Calculated properties

L12 MgAg3, (001)-plane biaxial strain: +0.5%; GGA-PBEsol; electronic DOS in a window of about ±0.2 eV centered on the Fermi energy: 0.285 states/eV per atom; average Fermi velocity: 12.56 10⁵ m/s; strain energy: 0.374 meV/atom; average of the two in-plane principal stresses (tension taken as positive): 0.620 GPa
VNbSe4 (Cmmm, No. 65), (001)-plane biaxial strain: -2%; MS2; electronic DOS in a window of about ±0.2 eV centered on the Fermi energy: 0.558 states/eV per atom; spin polarization near the Fermi level: 47.86 %; maximum spin magnetic moment on a single atom: 1.440 Bohr magnetons
HfCoNi2Si4 (Pm), +2% uniaxial strain along [100]; GGA-PBEsol; electronic DOS in a window of about ±0.2 eV centered on the Fermi energy: 0.416 states/eV per atom; strain energy: 1.496 meV/atom; σ (uniaxial, tension positive): 2.113 GPa
Hf2ZrWN4 (P2/m, No. 10); PW91; electronic DOS in a window of about ±0.2 eV centered on the Fermi energy: 0.296 states/eV per atom
strontium iron niobate (Sr2FeNbO6) (P4/mmm, No. 123), keeping the Ba2FeNbO6 lattice; GGA-PBEsol; electronic DOS in a window of about ±0.2 eV centered on the Fermi energy: 0.268 states/eV per atom; spin polarization near the Fermi level: -43.52 %; maximum spin magnetic moment on a single atom: 3.330 Bohr magnetons
RbFePBr (Cc, No. 9), +3% [001] uniaxial strain, lateral dimensions fixed; r²SCAN (remark: doubtful); electronic DOS in a window of about ±0.2 eV centered on the Fermi energy: 0.550 states/eV per atom
Ba2ZrTiSe6 (Pmm2, No. 25), P = 1.5 GPa; DFT-LDA (remark: doubtful: the k-mesh, or the interpolation on it, may be too coarse); electronic DOS in a window of about ±0.2 eV centered on the Fermi energy: 0.171 states/eV per atom
TaSe2, sheet, -0.75% uniaxial strain along a shortest lattice vector; GGA-PBEsol; electronic DOS in a window of about ±0.2 eV centered on the Fermi energy: 0.790 states/eV per atom; strain energy: 0.579 meV/atom; 2D uniaxial stress σ (positive in tension): -0.713 N/m
Hf2Mo3C5 (R-3m, No. 166), (0001)-plane biaxial strain: +3%; GGA-PBEsol; electronic DOS in a window of about ±0.2 eV centered on the Fermi energy: 0.391 states/eV per atom; strain energy: 23.18 meV/atom; average of the two in-plane principal stresses (tension taken as positive): 9.411 GPa
PbSiGe2 (R3m, No. 160), (11-20)-plane biaxial strain: -1%; GGA-PBEsol; electronic DOS in a window of about ±0.2 eV centered on the Fermi energy: 0.137 states/eV per atom
Pt3SSe5 (P3m1, No. 156); GGA-PBEsol; electronic DOS in a window of about ±0.2 eV centered on the Fermi energy: 0.226 states/eV per atom
LaFe3Sn2 (P6/mmm, No. 191); r²SCAN; electronic DOS in a window of about ±0.2 eV centered on the Fermi energy: 0.680 states/eV per atom; spin polarization near the Fermi level: -3.86 %; maximum spin magnetic moment on a single atom: 2.776 Bohr magnetons
Hf4Cr2BN (P-3m1, No. 164); r²SCAN; electronic DOS in a window of about ±0.2 eV centered on the Fermi energy: 0.772 states/eV per atom; spin polarization near the Fermi level: 6.75 %; maximum spin magnetic moment on a single atom: 3.042 Bohr magnetons
AgGaHf2O6 (P4/mmm, No. 123); GGA-PBE; electronic DOS in a window of about ±0.2 eV centered on the Fermi energy: 0.451 states/eV per atom
Pd (Fm-3m); GGA-PBEsol; electronic DOS in a window of about ±0.2 eV centered on the Fermi energy: 2.138 states/eV per atom; average Fermi velocity: 2.963 10⁵ m/s; m.p.: 1784 K; vs experimental value: melting point 1552 °C (99.99% purity)
AuGaOS (P3m1, No. 156), keeping the AgGaOS lattice; GGA-PBE; electronic DOS in a window of about ±0.2 eV centered on the Fermi energy: 0.527 states/eV per atom
AlB2-type CaGa2 (P6/mmm, No. 191); revPBE; electronic DOS in a window of about ±0.2 eV centered on the Fermi energy: 0.466 states/eV per atom; average Fermi velocity: 5.817 10⁵ m/s
HfZr3N4 (Cmmm, No. 65), shear strain of +3.38% between the [100] and [001] directions; r²SCAN; electronic DOS in a window of about ±0.2 eV centered on the Fermi energy: 0.324 states/eV per atom; strain energy: 9.741 meV/atom; tangential stress: 7.711 GPa
CsCl-type cobalt monosilicide (Pm-3m, No. 221); GGA-PBEsol; electronic DOS in a window of about ±0.2 eV centered on the Fermi energy: 0.893 states/eV per atom; spin polarization near the Fermi level: -53.38 %; maximum spin magnetic moment on a single atom: 0.473 Bohr magnetons
PdPt3Te4 (Cm, No. 8), (010)-plane biaxial strain: +2%; DFT-LDA; electronic DOS in a window of about ±0.2 eV centered on the Fermi energy: 0.521 states/eV per atom; strain energy: 4.939 meV/atom; average of the two in-plane principal stresses (tension taken as positive): 1.702 GPa
KNaPbN2 (P-4m2, No. 115), +1.5% [110] uniaxial strain, lateral dimensions fixed; GGA-PBE (remark: doubtful); electronic DOS in a window of about ±0.2 eV centered on the Fermi energy: 0.170 states/eV per atom
ZnGe2SnTe5 (P3m1, No. 156); rSCAN; electronic DOS in a window of about ±0.2 eV centered on the Fermi energy: 0.470 states/eV per atom
ZrMoN2 (R-3m, No. 166); GGA-PBE; electronic DOS in a window of about ±0.2 eV centered on the Fermi energy: 0.532 states/eV per atom; average Fermi velocity: 4.809 10⁵ m/s
LaMn2Ge2 (I4/mmm), -4.5% biaxial strain in the (001) plane; DFT-LDA; electronic DOS in a window of about ±0.2 eV centered on the Fermi energy: 0.643 states/eV per atom; spin polarization near the Fermi level: 12.84 %; maximum spin magnetic moment on a single atom: 1.768 Bohr magnetons; strain energy: 41.04 meV/atom; average of the two in-plane principal stresses (tension taken as positive): -8.419 GPa; vs experimental value: unstrained LaMn2Ge2 (I4/mmm): ordered moment 3 μB (for Mn, 2 K, neutron diffraction)